| Compound | Symmetry | Case | Method | Result | expt. |
|---|---|---|---|---|---|
| tetragonal tungsten dioxide | P42/mnm | lattice parameters set to GeO2 values | r2SCAN+rVV10 | near-Fermi-level density of states (DOS, window half-width ≈ 0.2 eV) 0.508 states/eV per atom | - |
| cubic intermetallic FeCo3 | Pm-3m | - | WC | near-Fermi-level density of states (DOS, window half-width ≈ 0.2 eV) 1.065 states/eV per atom; spin polarization ratio near the Fermi energy -63.51 %; maximum local spin moment 2.599 μ_B | - |
| Pb2MoO5 | C2/m | +1% uniaxial strain along [100] | PBEsol | cell parameter a 14.27 angstrom; lattice parameter b 5.757 angstrom; unit-cell edge length c 7.303 angstrom; mass density 7.121 g/cm3; average nearest-neighbor distance 1.970 angstrom; minimum distance from O to its nearest neighbors 1.766 angstrom | Pb2MoO5 (C2/m): a = 14.222, b = 5.785, c = 7.326 Å (single crystal, single-crystal X-ray diffraction, on the paper's own axes); unstrained Pb2MoO5 (C2/m): density = 7.1 g/cm³ (single crystal) |
| monoclinic hafnium titanium oxide HfTi3O8 | Cm | - | PBE | cell parameter a 12.65 angstrom; lattice parameter b 3.859 angstrom; unit-cell edge length c 8.842 angstrom; mass density 4.840 g/cm3; average nearest-neighbor distance 1.868 angstrom; conventional unit cell angle β 134.3 ° | - |